Calculated properties

K2TeI2Cl4 in C2/m / r2SCAN, of the electrons alone, at long wavelengths / Δn: 0.294 / n: 1.978
CuCsTeO3 in C2/m, monoclinic / r2SCAN meta-GGA / magnetic moment per atom: 0.00 μ_B/atom
AlHo3C in Pm-3m, cubic / r2SCAN meta-GGA (remark: 4f moments left out) / magnetic moment per atom: 0.00 μ_B/atom
NbK3S4 in I-43m, cubic / HSE06 hybrid DFT / calculated min. direct gap: 3.17 eV / ρ: 2.36 g/cc / energy above the convex hull of competing phases: 36 meV/atom
SrBe2As2 in P-3m1 / r2SCAN+rVV10 / lowest Γ-point optical vibrational wavenumber: 84 cm-1 / highest zone-centre vibrational frequency including the LO shift: 500 cm-1
LaTl2ICl4 in P4/mmm, tetragonal / GGA-PBEsol / magnetic moment per atom: 0.00 μ_B/atom
AgCsCl2 in I-4m2, tetragonal, temperature: 300 / PET-OMAD, anharmonic (SCPH), static frequency at 300 K (on a structure that the potential relaxed and DFT didn't) / static-limit frequency of the softest q = 0 optical phonon at room temperature from SCPH with a machine-learned force field: 42 cm-1
AlInO3 in R3m, rhombohedral / r2SCAN meta-GGA (remark: without LO-TO splitting) / top zone-centre optical mode: 668 cm-1
BiSbS2I2 in Pmc21, orthorhombic / r2SCAN+rVV10 / lowest Γ-point optical vibrational wavenumber: 23 cm-1 / highest zone-centre vibrational frequency including the LO shift: 321 cm-1 / average frequency of the IR-active modes: 24 cm-1
Al3BeCa in I4mm, tetragonal / r2SCAN meta-GGA / resistivity ρ at 300 K: 9.2 micro-ohm cm
AcPb2F7 in I4/mmm, tetragonal, temperature: 300 / PET-OMat, anharmonic (SCPH) (on a structure that the potential relaxed and DFT didn't) / static ω_min in the supercell (SCPH, ML potential, T = 300 K): -72 cm-1 / static-limit frequency of the lowest-lying mode that doubles the unit cell, from SCPH at room temperature with a machine-learned force field: -71 cm-1 / static-limit frequency of the softest q = 0 optical phonon (if polar) at room temperature from SCPH with a machine-learned force field: 34 cm-1 / SCPH anharmonicity score at room temperature computed with a machine-learned interatomic potential: 0.65
Na2Sr2PbO5 in P-1 / PBEsol, at 300 K with vibrations / V(300 K) from PBEsol including phonons: 14.94 Å^3/atom
BaN2 in I4/mmm / a learned potential, harmonic, on a structure that the potential relaxed and DFT didn't / lowest Γ-point optical phonon frequency from a machine-learned potential (negative if imaginary): 233 cm-1 / highest zone-centre mode wavenumber from an ML force field neglecting LO/TO splitting: 1523 cm-1 / lowest phonon frequency at cell-doubling wavevectors from a machine-learning potential (negative if imaginary): 58 cm-1 / wavenumber of the largest imaginary mode from a machine-learned force field (written as negative, 0 if absent): 0 cm-1 / highest phonon wavenumber calculated with a machine-learning force field: 1523 cm-1 / average phonon frequency from a machine-learning interatomic potential: 346 cm-1
RuNb3 in P4/mmm, tetragonal / r2SCAN meta-GGA / r2SCAN electron-phonon resistivity at room temperature in the lowest-resistivity direction: 8.03 micro-ohm cm / resistivity ratio of the least conductive to the most conductive direction at the r2SCAN level: 1.28 / resistivity due to phonon scattering at 77 K, calculated with Ziman's formula: 1.05 micro-ohm cm / phonon-limited (1/ρ)(dρ/dT) at room temperature from r2SCAN: 0.38 % per K / r2SCAN Drude scattering time τ at room temperature: 15.5 fs / r2SCAN plasma frequency: 6.03 eV
LiH in P63/mmc, hexagonal, temperature: 600, bands: hse06, doping: 20 / Boltzmann transport at a constant relaxation time (r2SCAN's bands fitted to HSE06's, with spin-orbit coupling) / thermopower at 600 K for hole doping of 10²⁰ cm⁻³ within the constant scattering time approximation: 350 uV/K / hole m*_cond at p = 10²⁰ cm⁻³ and 600 K: 1.15 m_e / complexity factor (p-type, 10²⁰ carriers/cm³, 600 K): 5.3 / power factor S²σ at optimal hole doping at 600 K for a relaxation time of 10 fs: 68.9 μW/(cm K²) / maximum p-type power factor along the best axis at 600 K (τ = 10 fs): 103.9 μW/(cm K²) / thermoelectric power factor (PF) anisotropy ratio, best/worst axis, with hole doping optimised for the best axis (T = 600 K): 2.0
GaLa3 in P63/mmc, hexagonal / r2SCAN meta-GGA / magnetic moment per atom: 0.00 μ_B/atom
half-Heusler NiMgSb / r2SCAN meta-GGA / ρ: 6.19 g/cc / E_coh: 3.41 eV/atom / density of states at the Fermi energy: 0.476 per eV per atom
DyOBr in P4/nmm, tetragonal / r2SCAN+D4 / static relative permittivity: 12.0
Ti2CP in P63/mmc, hexagonal / GGA-PBEsol / electron-phonon-coupling-weighted log-average phonon energy: 34.5 meV / clean-limit London penetration depth: 61 nm / clean-limit coherence length: 34 nm / relative width of the superconducting gap distribution on the Fermi surface: 56 % / λ × mean-squared phonon energy: 1225 meV²
AlZr3 in Pm-3m, cubic / GGA-PBEsol / volume: 20.3 Å^3/atom [experiment: volume 21.18 Å³/atom (diffraction)]
LiCoSi4 in I4/mcm / GGA-PBEsol / resistivity ρ at 300 K: 15.0 micro-ohm cm
RhScH4 in P4/mmm, tetragonal / r2SCAN meta-GGA / ΔEf: -0.39 eV/atom
ThPt3B in P4mm / r2SCAN meta-GGA / magnetic moment per atom: 0.00 μ_B/atom
Ga2SiO5 in Pnma / r2SCAN meta-GGA / effective mass of electrons: 0.37 m_e
VTl3O4 in Imm2, orthorhombic / r2SCAN meta-GGA / ρ: 7.69 g/cc / E_coh: 4.46 eV/atom
Sn2Pd3Na in P6mm, hexagonal / r2SCAN meta-GGA / phonon-limited electrical resistivity at room temperature in the lowest-resistivity direction: 16.49 micro-ohm cm
Cd2(HCO2)3(OH) in P1, triclinic / r2SCAN meta-GGA / ΔEf: -1.05 eV/atom
CaBa2F6 in I4/mmm, tetragonal / HSE06 hybrid DFT / calculated min. direct gap: 8.66 eV
MoNbTe2I2 in Imm2, orthorhombic / r2SCAN+rVV10 / largest site-resolved magnetic moment: 0.45 μB / magnetization: 0.00 T / ferromagnetic stabilization energy relative to the lowest competing magnetic order: -1 meV per magnetic atom
CaPrCo2O6 in R32 / r2SCAN meta-GGA (remark: 4f moments left out) / magnetic moment per atom: 0.35 μ_B/atom
PaCO in C2/m, monoclinic / r2SCAN meta-GGA / volume: 13.3 Å^3/atom
AlNaTe2 in R-3m, rhombohedral / r2SCAN+rVV10 / ρ: 4.74 g/cc / E_coh: 3.21 eV/atom